First-principles data

Crystal & Space group & System & Functional & Result & measured \\
\hline
TiMoN & I41md & - & PBEsol & density of states within about 0.2 eV of the Fermi level 0.827 states/eV per atom; shear modulus (Hill average) 87.32 GPa; Young's modulus (Hill average) 227.2 GPa; elastic constant C11 444.1 GPa; elastic constant C12 217.9 GPa; elastic constant C13 132.1 GPa & - \\
3R-calcium digermanide & - & - & LDA & density of states within about 0.2 eV of the Fermi level 0.193 states/eV per atom; mean Fermi velocity 4.527 10⁵ m/s & - \\
Mo & Im-3m & at 2.5 GPa & LDA & density of states within about 0.2 eV of the Fermi level 0.627 states/eV per atom; mean Fermi velocity 8.148 10⁵ m/s; Drude plasma energy (mean over directions) 9.181 eV; resistivity times mean free path, ρλ (mean over directions) 5.568 10⁻¹⁶ Ω m² & Mo (Im-3m): product of resistivity and mean free path 6.2 10⁻¹⁶ Ω m² (film, 295 K, by Fuchs' model, Fuchs-Sondheimer fit of resistivity against thickness); Mo (Im-3m) at ambient pressure: plasma energy 7.2 eV (295 K, Drude fit) \\
CuCd & P4/mmm & - & MS2 & density of states within about 0.2 eV of the Fermi level 0.258 states/eV per atom; mean Fermi velocity 13.74 10⁵ m/s & - \\
TaSiC2 & P-4m2 & - & rSCAN & density of states within about 0.2 eV of the Fermi level 0.499 states/eV per atom; mean Fermi velocity 4.102 10⁵ m/s & - \\
TiRhCuAl & P4mm & - & LDA & density of states within about 0.2 eV of the Fermi level 0.762 states/eV per atom; mean Fermi velocity 3.189 10⁵ m/s & - \\
TaWVRu & F-43m & - & AM05 & density of states within about 0.2 eV of the Fermi level 0.629 states/eV per atom; mean Fermi velocity 3.024 10⁵ m/s & - \\
W2RuPt & Pmm2 & - & PBEsol & density of states within about 0.2 eV of the Fermi level 0.750 states/eV per atom; mean Fermi velocity 4.319 10⁵ m/s; shear modulus (Hill average) 167.4 GPa; Young's modulus (Hill average) 429.3 GPa; Drude plasma energy (mean over directions) 5.541 eV; resistivity times mean free path, ρλ (mean over directions) 8.333 10⁻¹⁶ Ω m² & - \\